Computed values

AlGaS4Zn (space group I-4), ε_biax = -1.2% in the (001) plane
functional: HSE06@PBE
computed lowest direct bandgap: 4.043 eV

Mn2NiAl2B2 (space group Cmmm)
functional: SevenNet-l3i5 (machine-learned potential)
enthalpy of formation: -0.58 eV per atom

Mn3Pt (space group P-4m2), ε_biax = +3% in the (100) plane
functional: MS-B86bl
computed band gap E_g: 0.00 eV
measured: unstrained Mn3Pt (cubic L1_2, Pm-3m): band gap = 0 eV (metallic, no gap)

ordered Rb1.5K0.5ZnPb (space group Pm), ε_biax = -1.5% in the (001) plane
functional: DFT (LDA)
remark: doubtful: the gap is so narrow that the bands may be crossed or inverted
computed lowest direct bandgap: 0.262 eV

F6NiSr (space group R-3)
functional: hybrid DFT (HSE06)
elastic stiffness constant C33: 48.50 GPa
elastic stiffness constant C44: 23.62 GPa
ν_H: 0.198
longitudinal wave speed c_L in a polycrystal: 2.961 km/s
S-wave velocity of the polycrystalline material: 1.817 km/s
elastic Debye temperature θ_D: 245.6 K

UReB3 (space group P63/mmc), +1.2% biaxial strain in the (0001) plane
functional: DFT (r2SCAN)
a: 5.122 angstrom
c: 5.068 angstrom
mass per unit volume: 13.17 g/cm^3
mean nearest-neighbour distance: 2.029 angstrom
shortest center-to-vertex distance in the U coordination polyhedron: 2.605 angstrom
first-shell U bond distance (max.): 2.725 angstrom
measured: unstrained UReB3 (P63/mmc): a = 5.083, c = 5.095 Å (diffraction)

B6VW4 (space group Cmmm)
functional: PET-MAD-S 1.6 (machine-learned potential)
remark: without LO-TO splitting
highest-frequency Γ mode without LO–TO splitting: 873 1/cm

ordered YTi0.5Hf1.5Ir3 (space group Immm)
functional: rVV10+SOC
near-Fermi-level density of states (DOS, window half-width ≈ 0.4 eV): 0.751 states/eV per atom

Pb3Pt2 (space group P-3m1), in the Pt2In3 lattice
functional: DFT (r2SCAN)
mean nearest-neighbour distance: 2.711 angstrom
mean first-shell distance at the Pb site: 2.978 angstrom

O4Sn2Zr (space group P4_2/mbc)
functional: hybrid DFT (HSE06)
elastic stiffness constant C33: 178.9 GPa
elastic stiffness constant C44: 25.43 GPa
ν_H: 0.344

AgI5Rb4 (space group Immm)
functional: DFT-PBEsol
remark: doubtful
directional harmonic mean hole mass ⟨1/m_h*⟩⁻¹: 1.289 m0

ordered In0.875Al0.125As (space group Pmmm)
functional: DFT-PBEsol
volume per atom: 22.1 Å^3/atom

RhNiCu2Al4 (space group Immm)
functional: SevenNet-l3i5 (machine-learned potential)
enthalpy of formation: -0.58 eV per atom

AuPt9Sn2 (space group P4/mmm), ε_biax = +1% in the (001) plane
functional: DFT (r2SCAN)
a: 4.042 angstrom
c: 11.91 angstrom
mass per unit volume: 18.69 g/cm^3
mean nearest-neighbour distance: 2.802 angstrom
shortest center-to-vertex distance in the Sn coordination polyhedron: 2.779 angstrom
first-shell Sn bond distance (max.): 2.880 angstrom

Au2MgSe4Si (space group I-42m)
functional: r2SCAN0
computed band gap E_g: 1.76 eV

FeMn3Pd2 (space group P4/mmm)
functional: DFT (r2SCAN)
near-Fermi-level density of states (DOS, window half-width ≈ 0.2 eV): 0.502 states/eV per atom
degree of spin polarisation around E_F: -46.37 %
maximum local spin moment: 4.052 Bohr magnetons

Ga5NiTaTi (space group P4/mmm)
functional: DFT-PBEsol
compression modulus: 137 GPa

Ca2Ni6SnC (space group R-3m), -1.2% biaxial strain in the (0001) plane
functional: DFT (r2SCAN)
lattice strain perpendicular to the (0001) planes: 1.173 %

ordered MgZr0.5Ti0.5Ni2Bi2 (space group I-4)
functional: DFT-PBEsol
enthalpy of formation: -0.36 eV per atom

KNdSe2 (space group R-3m)
functional: LDA+U+SOC
remark: not the ground state
computed band gap E_g: 1.44 eV

V6Ru7 (space group R-3m), +1.5% uniaxial strain along [0001]
functional: LAK
near-Fermi-level density of states (DOS, window half-width ≈ 0.4 eV): 0.994 states/eV per atom

AlAs3Ga5N3 (space group P3m1), ε_biax = +1.2% in the (0001) plane
functional: PET-MAD-S 1.6 (machine-learned potential)
volume per atom: 16.8 Å^3/atom

AuBSe2 (space group I-42d)
functional: DFT-PBEsol
computed band gap E_g: 0.60 eV

ordered Sb2S1.5SeTe0.5 (space group P3m1), +1.5% [1-100] uniaxial strain, lateral dimensions fixed
functional: r2SCAN+D3(BJ)
strain energy E_s: 1.475 meV per atom
applied uniaxial stress (σ > 0 for tension): 1.199 GPa